* ReMo3O12 in Im-3m: HSE electronic density of states near the Fermi level (within about 0.4 eV) 0.110 states/eV per atom
* RbAlS2 in P42/m: r²SCAN CBM effective mass 0.46 m₀
* SrInAlSe4 in P4/nbm: r²SCAN hole effective mass (harmonic mean over directions) 0.845 m₀
* orthorhombic dibismuth triselenide in Pnma, uniaxial [010] strain of -0.75%: r²SCAN0 computed minimum direct band gap 2.378 eV; vs lab value: unstrained Bi2Se3 (trigonal layered, R-3m): band gap 0.2 eV (optical measurement)
* Cr3Au5 in Cmmm, at 6 GPa: r²SCAN (remark: not the ground state) total magnetic moment per atom 1.60 μB/atom
* Ba2Al2O5 in P4/mmm, external pressure of 20 GPa: GGA-PBEsol atomic volume 11.7 A^3/atom
* Co5Ir2 in C2/m: PET-OMat-S (machine-learned potential) VRH shear modulus G 117.0 GPa, Young's modulus E in the Hill approximation 240.9 GPa, Poisson's ratio (Voigt–Reuss–Hill average) 0.029, longitudinal wave velocity of the polycrystalline aggregate 4.205 km/s, polycrystalline shear wave velocity 2.928 km/s, Debye temperature from elastic constants 416.1 K
* Cd3Zn5S6Te2 in P3m1, (0001) plane strained biaxially by -0.8%: r²SCAN computed minimum direct band gap 0.682 eV
* HfSeTe in P21/m: r²SCAN+D3(BJ) atomic volume 28.5 A^3/atom
* Cu4GeSb3 in Pm-3m: GGA-PBEsol (remark: doubtful) electronic density of states near the Fermi level (within about 0.2 eV) 0.447 states/eV per atom
* COTe in R3m: LC-ωPBE computed minimum direct band gap 9.090 eV
* Ba2AgAuTe2F2 in P-4m2: SevenNet-l3i5 (machine-learned potential) atomic volume 25.7 A^3/atom
* C8H6N2O2S4 in P-1, at 6 GPa: rVV10 computed E_gap 0.54 eV
* normal spinel dimagnesium titanate: LDA computed E_gap 4.57 eV
* C2H3P in Cmc21: MS2 computed minimum direct band gap 3.911 eV
* Cd2BiSbO6 in R-3: evGW@r²SCAN computed minimum direct band gap 3.475 eV, median ħω of optical transitions 8.251 eV
* Ba3Mn2O3S4 in P63: PBEsol+DMFT maximum long-time d-shell magnetic moment in the paramagnetic phase 4.021 μ_B, largest instantaneous d-shell magnetic moment 4.151 μ_B
* CoRhAs2 in Pmn21: r²SCAN electronic density of states near the Fermi level (within about 0.2 eV) 0.550 states/eV per atom, VRH shear modulus G 71.48 GPa, Young's modulus E in the Hill approximation 187.5 GPa, structural energy difference relative to the P21/m form 30.60 meV per atom, Poisson's ratio (Voigt–Reuss–Hill average) 0.312, longitudinal wave velocity of the polycrystalline aggregate 5.408 km/s
* rock-salt indium monoarsenide: GFN1-xTB (tight binding) elastic stiffness c11 295.5 GPa, elastic stiffness c12 -7.97 GPa, elastic stiffness c44 -5.66 GPa
* C5H5N3O in P-1: rVV10 atomic volume 9.3 A^3/atom; vs lab value: volume 9.55 Å³/atom (10 K, diffraction)
* chalcopyrite copper thiogallate in I-42d, uniaxial [110] strain of -2%: GLLB-SC computed E_gap 2.27 eV; vs lab value: unstrained CuGaS2 (chalcopyrite, I-42d): band gap 2.43 eV
* Rh2Co7Ni in P3m1, external pressure of 20 GPa: GGA-PBEsol computed E_gap 0.00 eV
* Fe3SnSe2 in P63/mmc: PBEsol+DMFT computed E_gap 0.00 eV
* RbCuSe in P63/mmc: SevenNet-l3i5 (machine-learned potential) VRH shear modulus G 18.48 GPa, Young's modulus E in the Hill approximation 47.02 GPa, elastic stiffness c11 85.72 GPa, elastic stiffness c12 36.02 GPa, elastic stiffness c13 11.92 GPa, elastic stiffness c33 44.60 GPa
* Sc4P3S in Cmmm, (100) plane strained biaxially by +1.6%: LDA electronic density of states near the Fermi level (within about 0.2 eV) 0.217 states/eV per atom, ΔE vs. the undeformed cell 6.269 meV per atom, half-trace of the in-plane stress tensor (compression negative) 3.501 GPa
* PtMn7 in P-6m2, same cell size and shape as PtNi7: GGA-PBEsol (remark: doubtful) electronic density of states near the Fermi level (within about 0.2 eV) 1.170 states/eV per atom, largest atomic spin magnetic moment 0.945 μ_B
* C10H10Cl4N2Pt in C2/m: r²SCAN+D3(BJ) heat of formation -0.26 eV per atom
* Pb2Zn2S3Te in Amm2, external pressure of 1 GPa: HSE computed minimum direct band gap 1.767 eV
* InGaMgO4 in R3m: optB88-vdW computed E_gap 1.83 eV
* NiRhF6 in P312: GGA-PBEsol atomic volume 11.1 A^3/atom
* wolframite-type MgWO4 in P2/c, -1% uniaxial strain along [010]: HSE CBM effective mass 2.40 m₀
* Y2CoNi4Si3 in P-4m2, at 2 GPa: TASK electronic density of states near the Fermi level (within about 0.2 eV) 0.557 states/eV per atom, spin polarization P close to the Fermi level -19.83 %, largest atomic spin magnetic moment 2.000 μ_B